rhombohedral Li3SbS3 in R-3, No. 148, -1% biaxial strain in the (0001) plane / LDA / hole mass (harmonic mean over directions) 0.848 m_e
K2NiF4-type Ca2GeO4 in I4/mmm, No. 139, +1.5% biaxial strain in the (001) plane / PET-OMat-S (machine-learned potential) / energy relative to the unstrained cell 3.523 meV/atom / mean in-plane stress, positive in tension 3.028 GPa
hexagonal ReCo3 in P6_3/mmc, No. 194, on the lattice of ReIr3 / optB88-vdW / net magnetic moment 0.50 μB/atom
hexagonal Ca5Ir3S12 in P-62m, No. 189, -0.8% uniaxial strain along [1-100] / MACE-MPA-0 (machine-learned potential) / energy relative to the unstrained cell 0.188 meV/atom / uniaxial stress, positive in tension -0.377 GPa
trigonal SrRu2Se6 in P-31m, No. 162 / LDA / density of states within about 0.2 eV of the Fermi level 0.416 states/eV per atom
monoclinic MgGeAl2In2Se8 in Cm, No. 8 / PBEsol / formation energy -0.62 eV/atom
ZrS3 in Cmcm, +1% uniaxial strain along [001] / HSE06+D3 / calculated band gap 1.94 eV; vs observed: unstrained ZrS3 (P21/m): band gap = 1.91 eV
cubic InFeIr2 in Fm-3m, No. 225 / r2SCAN / net magnetic moment 1.17 μB/atom
CuFeSb in P4/nmm / PBEsol / density of states within about 0.2 eV of the Fermi level 0.539 states/eV per atom / spin polarisation near the Fermi level -15.68 % / shear modulus (Hill average) 49.16 GPa / Young's modulus (Hill average) 129.1 GPa / elastic constant C11 166.1 GPa / elastic constant C12 100.3 GPa
Zr2S in P63/mmc / PET-MAD-S 1.6 (machine-learned potential) / formation energy -1.25 eV/atom
tetragonal CoNi2In3 in P4/mmm, No. 123 / PBEsol / elastic constant C13 125.4 GPa / elastic constant C33 175.9 GPa / elastic constant C44 77.60 GPa / largest spin moment on one atom 0.566 μB / Poisson's ratio (Hill average) 0.339 / longitudinal speed of sound in a polycrystal 4.644 km/s
triclinic Cu2ZnGeS4 in P1, No. 1 / HSE06 / volume 18.9 Å³/atom
tetragonal Mg2CdHgTe4 in I-4, No. 82, -1.5% biaxial strain in the (001) plane / PET-OMat-S (machine-learned potential) / energy relative to the unstrained cell 1.783 meV/atom / mean in-plane stress, positive in tension -0.550 GPa
Ca6HfS8 in Fm-3m, -1.5% uniaxial strain along [111] / MACE-MPA-0 (machine-learned potential) / energy relative to the unstrained cell 1.234 meV/atom / uniaxial stress, positive in tension -1.069 GPa
tetragonal VNi in I4_1/amd, No. 141 / HSE06 (remark: doubtful: it includes the strain energy of another functional's geometry) / formation energy -0.13 eV/atom
PtZr3Se6Te2 in P3m1, at 4.5 GPa / r2SCAN+rVV10 / density of states within about 0.4 eV of the Fermi level 0.235 states/eV per atom
hexagonal Hf3Zr3PtSb2 in P-62m, No. 189, +2% biaxial strain in the (0001) plane, other dimensions held / MS-B86bl / density of states within about 0.2 eV of the Fermi level 0.563 states/eV per atom / energy relative to the unstrained cell 15.81 meV/atom / mean in-plane stress, positive in tension 5.709 GPa
rhombohedral Mg2AgO6Cl in R3, No. 146 / r2SCAN / density 3.732 g/cm³ / mean distance to the nearest neighbour 1.773 Å / lattice constant a 5.317 Å / lattice constant c 15.70 Å / mean distance from the Cl site to its 6 nearest neighbours 2.173 Å
beta-Be3N2, -1.5% biaxial strain in the (0001) plane / PBEsol / volume 6.7 Å³/atom; vs observed: unstrained Be3N2 (Ia-3): volume = 6.75 Å³/atom (diffraction)
orthorhombic ClF5 in Cmc2_1, No. 36 / GLLB-SC / calculated smallest direct gap 6.421 eV
trigonal In4Al2NAs5 in P3m1, No. 156 / PBEsol / volume 24.0 Å³/atom
tetragonal NaLaPb2O6 in P4/mmm, No. 123 / r2SCAN / density of states within about 0.2 eV of the Fermi level 0.187 states/eV per atom
tetragonal BeCd3S4 in I-42m, No. 121, +2% uniaxial strain along [110], other dimensions held / r2SCAN / hole mass (harmonic mean over directions) 0.443 m_e / energy relative to the unstrained cell 2.536 meV/atom / uniaxial stress, positive in tension 2.106 GPa
M-Nb2O5 in I4/mmm, +2% uniaxial strain along [110], other dimensions held / PBEsol (remark: without LO-TO splitting) / highest zone-center phonon frequency 980 cm-1; vs observed: unstrained Nb2O5 (H, P2/m): highest zone-centre phonon = 995 cm⁻¹ (298 K)